Computed values

Calculations on Sc2RuNi intermetallic (P4/mmm, no. 123) with PET-OMat-S (machine-learned potential) (remark: without LO-TO splitting) yield a top zone-centre optical mode of 300 cm-1.
Calculations on Pb5Sn2Se2Te5 (R3m, no. 160) with SevenNet-l3i5 (machine-learned potential) (remark: without LO-TO splitting) yield a top zone-centre optical mode of 141 cm-1.
With EAM (force field), we obtain for Ti6TaAl5 intermetallic (Cmmm, no. 65) (remark: without LO-TO splitting) a top zone-centre optical mode of 275 cm-1.
With DFT-LDA, we obtain for BaHSI (P63mc) (remark: without LO-TO splitting) a top zone-centre optical mode of 2535 cm-1.
Calculations on CsRbBrI (P4/mmm, no. 123) with r2SCAN+D4 (remark: without LO-TO splitting) yield a top zone-centre optical mode of 88 cm-1.
Experimentally, unstrained AlB2 (hexagonal AlB2-type, P6/mmm) has a highest zone-centre phonon of 980 cm⁻¹ (Raman scattering). Calculations on AlB2 (aluminum diboride) (P6/mmm, no. 191) (same cell size and shape as MgB2) with r2SCAN meta-GGA (remark: without LO-TO splitting) yield a top zone-centre optical mode of 918 cm-1.
Calculations on NaLi2LaBi2 intermetallic (P-3m1, no. 164) with optB88-vdW (remark: without LO-TO splitting) yield a top zone-centre optical mode of 334 cm-1.
With MACE-MPA-0 (machine-learned potential), we obtain for NiCu6 intermetallic (Fmmm, no. 69) (remark: without LO-TO splitting) a top zone-centre optical mode of 256 cm-1.
Calculations on ZnHfO3 (R-3c) with MACE-MPA-0 (machine-learned potential) (remark: without LO-TO splitting) yield a top zone-centre optical mode of 723 cm-1.
Calculations on Fe2Pt3Ni2 intermetallic (R3m, no. 160) with MACE-MPA-0 (machine-learned potential) (remark: without LO-TO splitting) yield a top zone-centre optical mode of 256 cm-1.
Calculations on Y2AuMg intermetallic (Fm-3m, no. 225) with GGA-PBEsol (remark: without LO-TO splitting) yield a top zone-centre optical mode of 239 cm-1.
Calculations on gadolinium cobalt aluminum silicide (Gd2CoAl4Si2) (I4/mmm, no. 139) with PET-OMat-S (machine-learned potential) (remark: without LO-TO splitting) yield a top zone-centre optical mode of 383 cm-1.
Calculations on Ti2Mn2Ir2GaAl (P-4m2) with DFT-LDA (remark: without LO-TO splitting) yield a top zone-centre optical mode of 353 cm-1.
With MACE-MPA-0+D3(BJ) (machine-learned potential), we obtain for zinc cadmium telluride (Zn2CdTe3) (Cmc21, no. 36) (remark: without LO-TO splitting) a top zone-centre optical mode of 182 cm-1.
Experiment gives Al2O3 (corundum, R-3c) a highest zone-centre phonon of 751 cm⁻¹ (ceramic, Raman backscattering). With r2SCAN meta-GGA, we obtain for Al2O3 (alumina) (Pbca, no. 61) (remark: without LO-TO splitting) a top zone-centre optical mode of 859 cm-1.
Calculations on Hf5ScRh4 intermetallic (P4/mmm, no. 123) with PET-OMat-S (machine-learned potential) (remark: without LO-TO splitting) yield a top zone-centre optical mode of 195 cm-1.
With r2SCAN+rVV10, we obtain for C8H32B6CrO2 (P21/c) (at 6 GPa) (remark: not the ground state; without LO-TO splitting) a top zone-centre optical mode of 3196 cm-1.
Calculations on AgZn5 intermetallic (F-43m, no. 216) with GGA-PBEsol (remark: without LO-TO splitting) yield a top zone-centre optical mode of 330 cm-1.
With GGA-PBEsol, we obtain for MnFeHfSn2 intermetallic (I-4m2, no. 119) (remark: without LO-TO splitting) a top zone-centre optical mode of 247 cm-1.
With r2SCAN+rVV10, we obtain for C15Bi2O15W3 (P-1, no. 2) (remark: without LO-TO splitting) a top zone-centre optical mode of 2130 cm-1.
Calculations on Fe7Sn intermetallic (I4/mmm, no. 139) with PET-OMat-S (machine-learned potential) (remark: without LO-TO splitting) yield a top zone-centre optical mode of 275 cm-1.
Calculations on Co3AlCu2 intermetallic (Amm2, no. 38) with EAM (force field) (remark: without LO-TO splitting) yield a top zone-centre optical mode of 316 cm-1.
Calculations on Pb3SeTe2 (P-3m1, no. 164) with optPBE-vdW (remark: without LO-TO splitting) yield a top zone-centre optical mode of 125 cm-1.
With BEEF-vdW, we obtain for MgCd5S4Te2 (P3m1, no. 156) (remark: without LO-TO splitting) a top zone-centre optical mode of 357 cm-1.